When Cd3BeSeTe3 (space group Pmm2) is calculated with PET-OMAD-S (machine-learned potential), the atomic volume is 29.3 Å³ per atom.
When strontium stannate (space group #12) is calculated with DFT-r2SCAN, the atomic volume is 15.1 Å³ per atom. Measurements on SrSnO3 (Pnma) find a volume of 13.07 Å³/atom (diffraction).
We ran DFT-PBEsol on cubic gallium nitride (ε_[111] = -3%, uniaxial) and found that its atomic volume is 11.2 Å³ per atom. When unstrained GaN (P63mc) is measured, the volume is 11.52 Å³/atom (diffraction).
We ran DFT-PBEsol on Cu2SiS2Te (space group Imm2) (at 12 GPa) and found that its atomic volume is 17.5 Å³ per atom.
When MoNb6Sn (space group #200) is calculated with r2SCAN+SOC, the atomic volume is 18.1 Å³ per atom.
When AlBa2BiO6 (space group #225) is calculated with WC, the atomic volume is 13.4 Å³ per atom.
When Ag2SiTe4Zn (space group #121) is calculated with PET-OMat-S (machine-learned potential), the atomic volume is 30.9 Å³ per atom.
We ran DFT-r2SCAN on B6ScTi2 (space group #191) and found that its atomic volume is 9.0 Å³ per atom.